{"formula": "SrCO₃", "sg": "R3m, rhombohedral", "xc": "SevenNet-0 (machine-learned potential)", "volume [Å³/atom]": 13.4, "experiment": "SrCO3 (Pnma): volume = 12.95 Å³/atom (diffraction)"}
{"formula": "BaHfIrAl", "sg": "F-43m", "xc": "DFT (LDA)", "volume [Å³/atom]": 19.6}
{"formula": "BaSnF₆", "sg": "R3̄m, rhombohedral", "case": "-2% strain applied along the [112̄0] axis", "xc": "DFT-PBEsol", "remark": "without LO-TO splitting", "highest zone-center phonon [cm-1]": 568}
{"formula": "Pd₂P", "sg": "Fm3̄m, cubic", "xc": "DFT (LDA)", "formation energy [eV/atom]": -0.46}